First-principles data

Compound & Symmetry & System & Method & Result & observed \\
\hline
AgScSe$_{2}$ & C2/m & - & evGW@r2SCAN & calculated E$_{g}$^dir 2.870 eV & - \\
epsilon-oxygen (O) & - & under an applied pressure of 6 GPa & rev-vdW-DF2 & calculated E$_{g}$^dir 0.838 eV & - \\
TeAsI & P2$_{1}$/m & (100) in-plane biaxial strain of +2.4%, no out-of-plane cell relaxation & HSE06+D3 & calculated E$_{g}$^dir 1.360 eV; hole conductivity effective mass (directional harmonic mean) 1.129 m0; strain-induced change in total energy 6.124 meV/atom; average in-plane stress (tensile positive) 1.195 GPa & - \\
AlN & Fm-3m & +1.5% uniaxial strain along [001], other dimensions held & r2SCANh & calculated E$_{g}$^dir 7.104 eV & AlN (F-43m): smallest direct gap = 5.93 eV (film, spectroscopic ellipsometry) \\